First-principles data

rutile germanium dioxide (space group P42/mnm)
functional: LDA
weighted surface energy of the Wulff shape: 1.57 J m⁻²
area fraction of the dominant facet family in the Wulff shape: 31 %
particle flatness (Wulff model): 1
elongation of the equilibrium crystal shape: 1.557
sphericity (Wulff construction): 0.93
formation energy of a 5 nm nanoparticle: -1.908 eV per atom

CdCuIn4 (space group I422)
functional: r2SCAN+rVV10
E_f: 0.0 eV per atom

CSn3Zr5 (space group P63/mcm)
functional: PBEsol
rigidity modulus: 80 GPa
modulus of elasticity in tension: 198 GPa

B4MnZr (space group Pbam)
functional: revTPSS
crystallographic density Dx: 6.03 g/cm³
DOS at EF: 0.27 per eV per atom

AgMoO2(PO4) (space group P21/c)
functional: r2SCAN
volume per atom: 13 Å³/atom
measured: volume = 12.73 Å³/atom (diffraction)

O5SiW (space group P4/n)
functional: r2SCAN
EST (electron): 0.61 eV
depth of the electron polaron state below the conduction band minimum: 1.45 eV

InAsTe3 (space group Cmc21)
functional: r2SCAN+rVV10
crystallographic density Dx: 6.27 g/cm³
formation energy with respect to competing phases: 23 meV/atom
E_coh: 2.84 eV per atom

CGaTa2 MAX phase, (0001) face
functional: RPA, on RPBE's structures
E_ads^RPA(CO): -2.10 eV

HfNdO6Sb (space group P312)
functional: HSE06, of the electrons alone, at long wavelengths
birefringence: 0.121
n: 1.902

LaPdSn2 (space group Cmcm), (131) face
functional: r2SCAN
work function: 3.9 eV

tetragonal magnesium orthotitanate, gap: HSE06
functional: the Bethe-Salpeter equation (on r2SCAN's bands, from HSE06's gap)
optical gap (first bright exciton, based on the HSE06 fundamental gap): 3.79 eV

Ge2Te3 (space group C2/m)
functional: HSE06
computed smallest valence-to-conduction band separation at the same k-point: 1.43 eV